In the lab, Y1.5In0.5O3 (alloy, Ia-3) shows a band gap of 4.7 eV (film, UV-vis transmission). With hybrid DFT (HSE06), we obtain for cubic InY3O6 (Ia-3) a calculated minimum vertical gap between the valence and conduction bands of 4.06 eV. With hybrid DFT (HSE06), we obtain for Ca6OS5 (C2/m) a calculated minimum vertical gap between the valence and conduction bands of 4.08 eV, a calculated density of 2.68 g/cm^3 and an E_compound − E_competing phases of 86 meV atom⁻¹. Calculations on InAsO3 (Pnma) with HSEsol yield a calculated minimum vertical gap between the valence and conduction bands of 3.51 eV, a calculated density of 6.52 g/cm^3 and an E_compound − E_competing phases of 48 meV atom⁻¹. Calculations on ilmenite-type CuVO3 (R-3) with hybrid DFT (HSE06) yield a calculated minimum vertical gap between the valence and conduction bands of 1.48 eV. With hybrid DFT (HSE06), we obtain for HoBiO3 (R3c) (remark: 4f levels left out) a calculated minimum vertical gap between the valence and conduction bands of 4.50 eV. With hybrid DFT (HSE06), we obtain for orthorhombic Zn3HgS4 (Pmn21) a calculated minimum vertical gap between the valence and conduction bands of 2.41 eV. With hybrid DFT (HSE06), we obtain for hexagonal dysprosium indate (P63cm) (remark: 4f levels left out) a calculated minimum vertical gap between the valence and conduction bands of 3.81 eV and a calculated E_g (with SOC) of 3.54 eV. Calculations on orthorhombic ZrHfCa4O8 (Pbam) with hybrid DFT (HSE06) yield a calculated minimum vertical gap between the valence and conduction bands of 5.44 eV and a calculated E_g (with SOC) of 5.44 eV. Experimentally, Li2Ti6O13 (C2/m) has a band gap of 3.52 eV (powder). With hybrid DFT (HSE06), we obtain for monoclinic lithium hexatitanate (C2/m) a calculated minimum vertical gap between the valence and conduction bands of 4.63 eV. With hybrid DFT (HSE06), we obtain for tetragonal Hf2Ba3O7 (I4/mmm) a calculated minimum vertical gap between the valence and conduction bands of 5.29 eV and a calculated E_g (with SOC) of 5.17 eV. With hybrid DFT (HSE06), we obtain for orthorhombic SbO5As (P212121) a calculated minimum vertical gap between the valence and conduction bands of 3.95 eV, a calculated E_g (with SOC) of 3.95 eV, a calculated density of 4.57 g/cm^3 and an E_compound − E_competing phases of -96 meV atom⁻¹. Calculations on BiAsTe3 (P21/m) with hybrid DFT (HSE06) yield a calculated minimum vertical gap between the valence and conduction bands of 1.13 eV. Calculations on triclinic TaMnO4 (P-1) with hybrid DFT (HSE06) yield a calculated minimum vertical gap between the valence and conduction bands of 3.03 eV and a calculated E_g (with SOC) of 2.99 eV. Calculations on trigonal Zn4MgSe5 (P3m1) with hybrid DFT (HSE06) yield a calculated minimum vertical gap between the valence and conduction bands of 2.51 eV and a calculated E_g (with SOC) of 2.37 eV. With hybrid DFT (HSE06), we obtain for tetragonal NiSi3P4 (I-42m) a calculated minimum vertical gap between the valence and conduction bands of 0.99 eV. Calculations on tetragonal Cu2AgSbSe4 (I-42m) with hybrid DFT (HSE06) yield a calculated minimum vertical gap between the valence and conduction bands of 0.28 eV.